Computed values

compound & space group & system & method & remark & result & measured \\
\hline
tetragonal HfPdRuCu & P4/mmm, #123 & 2 + 2 superlattice & LDA & doubtful: it includes the strain energy of another functional's geometry & formation energy -0.47 eV per atom & - \\
cristobalite-type germanium(IV) oxide & P41212, #92 & - & r²SCAN & - & volume 14.7 Å³ per atom & GeO2 (P42/mnm): volume 9.23 Å³/atom (diffraction) \\
monoclinic CaScCuSe3 & P21/m, #11 & - & PET-OMat-S (machine-learned potential) & - & shear modulus (Hill average) 28.64 GPa; Young's modulus (Hill average) 72.70 GPa; Poisson's ratio (Hill average) 0.269; longitudinal speed of sound in a polycrystal 4.360 km/s; transverse speed of sound in a polycrystal 2.450 km/s; elastic Debye temperature 288.1 K & - \\
hexagonal CoPtNi & P-6m2, #187 & - & PBEsol+DMFT & - & largest lasting moment of a d shell in the paramagnet 1.443 μB; largest instantaneous moment of a d shell 1.835 μB; mass enhancement of the quasiparticles 2.824 & - \\
tetragonal BaAu2Ga2 & P4/nmm, #129 & - & rSCAN & - & volume 22.8 Å³ per atom & - \\
orthorhombic SrPd2Ga & Pmmn, #59 & - & MACE-MPA-0 (machine-learned potential) & - & bulk modulus 43 GPa & - \\
orthorhombic Zr2Al & Cmcm, #63 & - & r²SCAN & - & density 5.608 g/cm³; mean distance to the nearest neighbour 2.982 Å; lattice constant a 3.215 Å; lattice constant b 15.45 Å; lattice constant c 4.996 Å; mean distance from Zr to its 12 nearest neighbours 3.091 Å & Zr2Al (phase not stated): density 5.654 g/cm³ (X-ray density) \\
tetragonal RbCuC2 & P4/mmm, #123 & - & PET-MAD-S 1.6 (machine-learned potential) & - & formation energy 0.18 eV per atom & - \\
triclinic Co2V2Se3S3 & P-1, #2 & 2 + 2 superlattice & optPBE-vdW & - & formation energy -0.67 eV per atom & - \\
tetragonal Ta2Zr2In2AlGa & P4mm, #99 & 1 + 1 superlattice & SCAN & - & volume 18.8 Å³ per atom & - \\
Ti2SeS & P-6m2 & 3 + 3 superlattice & r²SCAN & - & density of states within about 0.4 eV of the Fermi level 0.649 states/eV per atom & - \\
hexagonal niobium monoselenide & P-6m2, #187 & - & PET-OMat-S (machine-learned potential) & - & volume 18.1 Å³ per atom & - \\
trigonal Sr2AgHgBi2 & P3m1, #156 & 2 + 2 superlattice & PBEsol & - & density 8.217 g/cm³; mean distance to the nearest neighbour 3.056 Å; lattice constant a 4.877 Å; lattice constant c 17.70 Å; mean distance from Ag to its 3 nearest neighbours 2.831 Å; mean distance from Hg to its 3 nearest neighbours 3.019 Å & - \\
alpha-silver gallate & R-3m, #166 & - & r²SCAN & - & volume 12.0 Å³ per atom & AgGaO2 (Pna21): volume 13.59 Å³/atom (293 K, diffraction) \\
rhombohedral Mg2ZrTiO6 & R3, #146 & 2 + 2 superlattice & SevenNet-l3i5 (machine-learned potential) & - & formation energy -2.98 eV per atom & - \\
trigonal HfZrNi2Au2Al2 & P-3m1, #164 & 2 + 2 superlattice & r²SCAN & - & formation energy -0.64 eV per atom & - \\